DFT results

Task: estimate the PBEsol result for AuCu I (-2.4% [001] uniaxial strain, lateral dimensions fixed) (remark: without LO-TO splitting).
Answer: highest optical phonon frequency at Γ 217 cm⁻¹

Task: estimate the PBEsol result for Ba₃SrZn₂P₂Sb₂ [Pm] (remark: without LO-TO splitting).
Answer: highest optical phonon frequency at Γ 350 cm⁻¹

Q: What does r2SCAN give for BeMg₃SeTeS₂ [Cm] (+0.8% strain applied along the [010] axis) (remark: without LO-TO splitting)?
A: The highest optical phonon frequency at Γ is 486 cm⁻¹.

In experiments on Si0.5Ge0.5 (diamond-type random alloy, Fd-3m), the highest zone-centre phonon is 490 cm⁻¹ (film, 300 K, Raman scattering).
Q: What does PET-OMAD-S (machine-learned potential) give for zinc-blende SiGe [F-43m] (remark: without LO-TO splitting)?
A: The highest optical phonon frequency at Γ is 403 cm⁻¹.

Task: estimate the HSE06 result for Sr₄PbO₅ [I4] (remark: without LO-TO splitting).
Answer: highest optical phonon frequency at Γ 369 cm⁻¹

Task: estimate the MACE-MPA-0 (machine-learned potential) result for Sc5C3N [P63mc] (+4.5% shear strain between [0001] and [1-100]) (remark: without LO-TO splitting).
Answer: highest optical phonon frequency at Γ 574 cm⁻¹

Task: estimate the LDA result for RbCaSbI₆ [P312] (remark: doubtful: it relaxed to a cell whose proportions differ from the given one's by over 8%; without LO-TO splitting).
Answer: highest optical phonon frequency at Γ 199 cm⁻¹

Task: estimate the MACE-MPA-0 (machine-learned potential) result for stannite Cu₂HgSnTe₄ ([110], [001] shear strain component = +0.75%) (remark: without LO-TO splitting).
Answer: highest optical phonon frequency at Γ 166 cm⁻¹

Task: estimate the GAM result for CaTa2O6 [P4/mmm] (on the lattice of SrTa2O6) (remark: without LO-TO splitting).
Answer: highest optical phonon frequency at Γ 821 cm⁻¹

Task: estimate the PBEsol result for K2CdGeS4 [I-4] (on the lattice of K2CdGeSe4) (remark: without LO-TO splitting).
Answer: highest optical phonon frequency at Γ 344 cm⁻¹

Task: estimate the PBEsol result for Nb₂VRh [P4/mmm] (remark: without LO-TO splitting).
Answer: highest optical phonon frequency at Γ 272 cm⁻¹

Q: What does PET-OMat-S (machine-learned potential) give for Mg₄ZnSe₅ [R3m] (remark: without LO-TO splitting)?
A: The highest optical phonon frequency at Γ is 321 cm⁻¹.